Calculated properties

Ti3CaBa2O9 (space group #38), biaxially strained by +1.5% in the (001) plane by rigid-ion Morse (force field) (remark: doubtful) → volume 12.6 Å3/atom
Ti2WAl5 (space group Pmm2), -2% biaxial strain in the (001) plane by PBEsol → cell length a 3.757 angstrom, unit-cell parameter b 3.968 angstrom, c lattice constant 8.085 angstrom, ρ 5.710 g cm⁻³, ⟨dNN⟩ 2.694 angstrom, d_min(Al–first shell) 2.661 angstrom
TiYO3 (space group #221) by SCAN → calculated band gap Eg 0.00 eV; vs experiment: TiYO3 (Pnma): band gap = 0.6 eV (single crystal, 4 K, absorption onset)
Ge7SeTe6 (space group R3) by PET-MAD-S 1.6 (machine-learned potential) → elastic stiffness c44 32.09 GPa, Poisson's ratio (Voigt–Reuss–Hill average) 0.194, polycrystalline P-wave velocity 3.229 km s⁻¹, transverse sound velocity vt of the polycrystalline aggregate 1.990 km s⁻¹, θD^el 216.8 K
HfW2Si6 (space group #12), at the lattice parameters of W2MoSi6 by PBE → ⟨dNN⟩ 2.588 angstrom, mean bond length between the Hf site and its 10 nearest neighbours 2.680 angstrom
La2Ti2O7 (space group Cmc21), -2.25% biaxial strain in the (001) plane by PBE+U → calculated band gap Eg 3.44 eV; vs experiment: unstrained La2Ti2O7 (monoclinic perovskite, P21): band gap = 3.8 eV
NiFeB2 (space group #38) by PBE → net magnetization 0.33 μ_B/atom
Fe2W (space group P63/mmc) by SevenNet-l3i5 (machine-learned potential) → volume 12.2 Å3/atom
hcp niobium (space group #194) by PBEsol → volume 18.0 Å3/atom; vs experiment: Nb (Im-3m): volume = 18.56 Å³/atom (diffraction)
TaScAs2I2 (space group #6), under 1 GPa by HSEsol → calculated band gap Eg 0.90 eV
VBaO2S (space group #25), +2.25% uniaxial strain parallel to [010] by PBE → density of electronic states g(E) within roughly 0.2 eV on either side of the Fermi level 0.442 states/eV per atom, near-EF spin polarization 88.92 %, maximum site-projected spin moment 0.915 μB, stress along the uniaxial loading direction (positive for tension) 1.134 GPa
Ti2LaKO6 (space group #38) by PBEsol → volume 11.8 Å3/atom
Ti2Mo2CN (space group I-4m2), +1.2% biaxial strain in the (100) plane by r²SCAN → volume 12.9 Å3/atom
NbMoN2 (space group P-3m1) by PBEsol → volume 10.2 Å3/atom
CdZnLi2P2 (space group #115), -1% uniaxial strain parallel to [100] by PBE → volume 17.4 Å3/atom
GaInPAs (space group #156) by PET-MAD-S 1.6 (machine-learned potential) → volume 24.3 Å3/atom
rocksalt scandium nitride by PBE → density of electronic states g(E) within roughly 0.2 eV on either side of the Fermi level 0.021 states/eV per atom, G_VRH 157.7 GPa, modulus of elasticity (Hill average) 374.8 GPa, elastic stiffness c11 390.4 GPa, elastic stiffness c12 105.7 GPa, elastic stiffness c44 168.8 GPa
TiWTa4C6 (space group #12), biaxially strained by +1.2% in the (100) plane by r²SCAN → density of electronic states g(E) within roughly 0.4 eV on either side of the Fermi level 0.316 states/eV per atom, elastic strain energy 6.000 meV atom⁻¹, mean in-plane normal stress in the tension-positive convention 7.416 GPa
fluorite-type CoSi2 (space group Fm-3m), at 12 GPa by PW91 (remark: without LO-TO splitting) → highest phonon wavenumber at q = 0 (without LO–TO splitting) 367 1/cm
ZrTiAs2 (space group P3m1), P3m1 order with 23% unlike pairs by PBEsol → volume 18.4 Å3/atom
LaSc2BiO6 (space group R32) by PBEsol → volume 13.0 Å3/atom
GaAs (gallium arsenide) by HSE06 → calculated band gap Eg 1.02 eV; vs experiment: band gap = 1.43 eV (sphalerite, at Γ)
Mo3ReS5Se3 (space group P3m1), +1.2% uniaxial strain along [11-20] by r2SCAN+D3(BJ) → mean ε_trans -0.272 %
Mn8La6Mg15C (space group #225) by PBE → volume 23.1 Å3/atom